First-principles data

ScZn2 [Imma, orthorhombic], in the TmZn2 lattice
functional: SevenNet-0 (machine-learned potential)
max. Γ phonon freq. (computed cell): 159.3 cm^-1

Sn2TiO4 [P-3m1, trigonal]
functional: PBEsol
V/N: 16.6 Å³ per atom

Mg4Zn3CdIn4 [P-43m, cubic]
functional: r2SCAN+D4
density of electronic states g(E) within roughly 0.4 eV on either side of the Fermi level: 0.333 states/eV per atom
ΔE_mix vs. F-43m MgZnIn and F-43m MgCdIn: 1.748 meV/atom

CsK2InCl6 [R-3, rhombohedral]
functional: PBEsol
remark: doubtful
directionally averaged hole effective mass (harmonic mean): 4.005 m0

ScAlN2 [P-4m2, tetragonal], under 8 GPa pressure
functional: HSE06
computed E_gap: 3.26 eV

NaHf2N3 [P-3m1, trigonal], biaxially strained by +1% in the (0001) plane
functional: r2SCAN
remark: without LO-TO splitting
maximum zone-center phonon frequency (no LO-TO splitting): 640 cm^-1

Y2O2Se [I4/mmm]
functional: r2SCAN
max. Γ phonon freq. (computed cell): 630.2 cm^-1

ZrCoNiSi2 [I-4m2], -2% uniaxial strain along [001]
functional: AM05
V/N: 13.2 Å³ per atom

Ta2Hf2Ru [I4/mmm, tetragonal]
functional: r2SCAN
formation energy: -0.13 eV atom⁻¹

K4PdPtH4 [Cmmm]
functional: PET-MAD-S 1.6 (machine-learned potential)
K0: 22 GPa

BaLaPd2P2 [P-3m1]
functional: MS0
density of electronic states g(E) within roughly 0.2 eV on either side of the Fermi level: 0.244 states/eV per atom

MoCu2Ni [P4/mmm, tetragonal], in the MoRu2Ni lattice
functional: LDA
density of electronic states g(E) within roughly 0.2 eV on either side of the Fermi level: 1.594 states/eV per atom
Fermi-surface average of vF: 1.952 10⁵ m/s
spin polarization near the Fermi level: -13.10 %
maximum atom-resolved spin moment: 0.880 μB

BaTiO3 [R-3, rhombohedral], in the BaZrO3 lattice
functional: SCAN+rVV10
computed Eg^dir: 3.795 eV
measured: unstrained BaTiO3 (tetragonal, P4mm): smallest direct gap = 3.13 eV (single crystal, 298 K, from k^2 extrapolation, optical absorption edge)

FeB-type TiSi [Pnma, orthorhombic]
functional: r2SCAN
maximum distance from Si to its first-shell neighbors: 2.753 Å

In3BN2P2 [P-4m2, tetragonal]
functional: LDA
density of electronic states g(E) within roughly 0.2 eV on either side of the Fermi level: 0.120 states/eV per atom

CuS [Fm-3m, cubic]
functional: PBEsol
V/N: 13.9 Å³ per atom
measured: CuS (P63/mmc): volume = 16.97 Å³/atom (diffraction)

Mg4SnZnO6 [P-3m1]
functional: vdW-DF3-opt2
directionally averaged hole effective mass (harmonic mean): 1.752 m0

TaNbPt2S6Se2 [Cm, monoclinic]
functional: rVV10
V/N: 20.4 Å³ per atom

TaMoAs2 [Imm2, orthorhombic], biaxially strained by +1% in the (100) plane
functional: HSE06
computed E_gap: 0.00 eV

Cu4Zn2Si2SeS7 [Pm, monoclinic]
functional: PET-OMAD-S (machine-learned potential)
GH: 34.97 GPa
VRH Young's modulus: 92.22 GPa
max. Γ phonon freq. (computed cell): 499.7 cm^-1
ΔE_mix vs. Pmn21 Cu2ZnSiS4 and Pmn21 Cu2ZnSiSe4: 4.958 meV/atom
Poisson's ratio from the Hill-averaged bulk and shear moduli: 0.319
aggregate compressional wave velocity VP: 5.519 km/s

MgLaNi2Bi2 [P-3m1]
functional: TM
density of electronic states g(E) within roughly 0.2 eV on either side of the Fermi level: 0.550 states/eV per atom

AuPd3 [I4/mmm, tetragonal]
functional: AM05
V/N: 15.1 Å³ per atom

Zr6WPt [I4/mmm], at 1.5 GPa
functional: HSE06
computed E_gap: 0.00 eV

CuSiSO2 [Pmc21, orthorhombic], under 1 GPa pressure
functional: rVV10
remark: doubtful: the k-mesh, or the interpolation on it, may be too coarse
maximum atom-resolved spin moment: 0.233 μB

TiVGe [P4/nmm, tetragonal], strained +1.2% in shear between [001] and [110]
functional: r2SCAN+SOC
density of electronic states g(E) within roughly 0.2 eV on either side of the Fermi level: 0.527 states/eV per atom
E(ε) − E(0): 0.627 meV/atom
σ_shear: 1.121 GPa

Mn3Al2Sn [P-3m1]
functional: PBEsol
formation energy: -0.01 eV atom⁻¹

ZrV5N6 [P-3m1], on the lattice of ZrTi5N6
functional: PBEsol+DMFT
largest local d moment surviving at long times in the paramagnet: 0.685 μB
maximum equal-time d-shell moment: 1.871 μB
QP mass enhancement: 1.841

NiAl5 [P-3m1, trigonal]
functional: PET-OMat-S (machine-learned potential)
formation energy: -0.15 eV atom⁻¹

orthorhombic YAlO3, [100] axis strained uniaxially by +2.4%
functional: rMS-RPBEl
E(ε) − E(0): 4.160 meV/atom
σ (uniaxial, tension positive): 5.307 GPa

monoclinic NiTi, strained +3.6% in shear between [100] and [010]
functional: PET-OMat-S (machine-learned potential)
E(ε) − E(0): 4.298 meV/atom
σ_shear: 2.761 GPa

TiWRhGa [Imm2, orthorhombic]
functional: HSE06
V/N: 14.7 Å³ per atom

CdAlSbTe [R3m, rhombohedral], in the ZnAlSbTe lattice
functional: TPSSh
computed E_gap: 2.12 eV